AgB₂CuSe₄ [I4̄, #82], ε_biax = +1.5% in the (001) plane by BEEF-vdW => calculated E_gap 1.42 eV
Al₂MnPt₄V [P4mm, #99], shear strain of +1.5% between the [100] and [001] directions by DFT-HSE06 => DOS within ~0.4 eV of EF 0.236 states/eV per atom, maximum spin magnetic moment on a single atom 4.242 μB
TaNbC2 [P2/m], P4/mmm order by DFT-PBEsol => average volume per atom 11.0 A^3/atom
CoFe₄Ni₂ [Fmm2, #42], ε_biax = +3% in the (001) plane by PET-OMat-S (machine-learned potential) => average volume per atom 11.7 A^3/atom
Pb4Cu4TeSSe4 [P-1], on the lattice of Ba4Cu4TeSSe4 by DFT (LDA) => calculated E_gap 0.00 eV
Ac₂MnO₄ [I4/mmm, #139] by SevenNet-0 (machine-learned potential) => average volume per atom 15.5 A^3/atom
Co₂Ni₂Pt₃ [R3m, #160] by DFT-r2SCAN => magnetic moment per atom 0.90 Bohr magnetons per atom
O₈Sr₂Zr₃ [C2/m, #12], external pressure of 12 GPa by DFT-HSE06 => unit-cell parameter a 11.31 Å, b 6.425 Å, cell length c 5.376 Å, calculated density 5.261 g/cm^3, average nearest-neighbor distance ⟨dNN⟩ 2.092 Å, distance from zirconium to the closest atom in its first coordination shell 2.017 Å
AgCSe₃ [R3̄c, #167] by DFT-r2SCAN => average volume per atom 22.3 A^3/atom
CrO₈SiY₂ [I4̄, #82], external pressure of 6 GPa by DFT-r2SCAN => calculated minimum direct band gap 1.041 eV
BN₂Sc [P3m1, #156] by PET-MAD-S 1.6 (machine-learned potential) => formation enthalpy -0.86 eV/atom
P₂S₃ [Pnma, #62] by DFT (LDA) => conduction-band effective mass 0.33 m_e
InMg₄Pd₃ [P4/mmm, #123] by DFT-HSE06 (remark: doubtful: it includes the strain energy of another functional's geometry) => formation enthalpy -0.68 eV/atom
AlHf₂O₅ [Cmcm, #63] by DFT-r2SCAN => average volume per atom 12.2 A^3/atom
wurtz-stannite AgCd₂GaS₄, ε_biax = -1.5% in the (001) plane by DFT-PBEsol => average volume per atom 22.5 A^3/atom; vs experiment: unstrained AgCd2GaS4 (Pmn21): volume 23.30 Å³/atom (293 K, diffraction)
Al₂Ni₃Rh₃ [Pmmm, #47] by DFT (LDA) => DOS within ~0.2 eV of EF 1.051 states/eV per atom, electron spin polarization in an energy window around EF -1.72 %, maximum spin magnetic moment on a single atom 0.110 μB
Fe4Ni3 [I4/mmm], -1.2% uniaxial strain along [001] by DFT-r2SCAN => magnetic moment per atom 1.88 Bohr magnetons per atom
Sr2ScIn3O8 [R-3m] by MACE-MPA-0 (machine-learned potential) (remark: without LO-TO splitting) => highest optical phonon frequency at Γ 561 1/cm
AgPd₁₅Sn₄ [P4/mmm, #123] by DFT-HSE06 => formation enthalpy -0.55 eV/atom
rhombohedral AlBiO₃ [R3c, #161], +1% biaxial strain in (112̄0), no Poisson relaxation by DFT-HSE06 => calculated E_gap 4.25 eV
AsCs₅LiSb [R3m, #160] by DFT-PBEsol => calculated minimum direct band gap 1.230 eV
Fe₄TiZn [F4̄3m, #216], +1.6% biaxial strain in (110), no Poisson relaxation by DFT-r2SCAN (remark: doubtful) => magnetic moment per atom 1.14 Bohr magnetons per atom
Na2H4InO4Cl [P4/nmm] by DFT-r2SCAN => formation enthalpy -1.47 eV/atom
TiMo3W2PtAl [Pm] by rMS-RPBEl (remark: doubtful: it includes the strain energy of another functional's geometry) => formation enthalpy -0.20 eV/atom